First-principles data

Formula & Functional & Atomic volume [A^3/atom] & lab value \\
\hline
hexagonal H$_{3}$O$_{3}$Y & GGA-PBEsol & 8.4 & volume = 8.59 Å³/atom (diffraction) \\